Computed values

CsCl-type RuAl, +1.6% strain applied along the [001] axis / r2SCAN+rVV10 / mean atomic volume 13 A^3/atom; vs measured: unstrained RuAl (Pm-3m): volume 13.39 Å³/atom (diffraction)
CdZnAl₄O₈ (Cm, monoclinic) / PBE+D3(BJ) / electron effective mass m* 0.35 m₀
CuIn (Pm3̄m, cubic) / PBE / theoretical density 8.281 g/cm3 / avg. NN distance rNN 2.853 angstrom / unit-cell parameter a 3.295 angstrom / shortest interatomic distance involving Cu 2.853 angstrom
YSc₄AlN₆ (P4mm, tetragonal), (001) biaxial strain, ε = -2% / PBEsol / mean atomic volume 11 A^3/atom
C15 CaPd₂ (Fd3̄m, cubic) / AM05 / Hill-averaged Poisson ratio 0.317 / longitudinal wave speed cL in a polycrystal 4.738 km s⁻¹ / vt (polycrystal) 2.451 km s⁻¹ / elastic-constant Debye temperature TD 310.2 K
Sn5SiGe6 (P3m1), -3% biaxial strain in the (11-20) plane, other dimensions held / PBEsol / avg. NN distance rNN 2.484 angstrom / smallest first-neighbour distance of tin 2.565 angstrom / longest center-to-vertex distance in the Sn coordination polyhedron 2.752 angstrom
Fe₄PtNi₃ (C2/m, monoclinic), (001) biaxial strain, ε = +2% / PET-OMat-S (machine-learned potential) / strain energy per atom 10.56 meV per atom / mean biaxial stress (tension positive) 6.688 GPa
Co2PtPdSi2 (P-4m2), +4.5% uniaxial strain along [001], other dimensions held / revPBE / DOS near EF (about ±0.2 eV) 0.560 states/eV per atom
ordered In₀.₂₅Ga₀.₇₅P (P4̄m2, tetragonal) / GFN1-xTB (tight binding) / polycrystalline shear modulus in the Voigt-Reuss-Hill approximation 36.01 GPa / E_Hill 92.66 GPa / stiffness matrix element C11 125.6 GPa / stiffness matrix element C12 34.50 GPa / stiffness matrix element C13 55.95 GPa / stiffness matrix element C33 107.3 GPa
YTi₂Si₂Sb (P4mm, tetragonal), P = 2 GPa / LDA / DOS near EF (about ±0.2 eV) 0.861 states/eV per atom
TaNb₂Fe₉ (P6₃mc, hexagonal) / PBE / net magnetization 1.2 μB per atom
YGaPSb (Pmm2) / PET-OMAD-S (machine-learned potential) / ΔEf -0.4 eV per atom
TiAl3C3 (P63/mmc), +2% biaxial strain in the (0001) plane, other dimensions held / PBE / avg. NN distance rNN 2.068 angstrom / smallest first-neighbour distance of aluminum 1.949 angstrom / longest center-to-vertex distance in the Al coordination polyhedron 2.065 angstrom
CuAlC₂O₆ (R3̄, rhombohedral), (0001) biaxial strain, ε = -0.75% / r²SCAN / strain energy per atom 0.962 meV per atom / mean biaxial stress (tension positive) -2.282 GPa
Al₂NP (R3m, rhombohedral) / PBEsol / mean atomic volume 15 A^3/atom
ZrSnS₄ (Imma, orthorhombic) / PBE / mean atomic volume 24 A^3/atom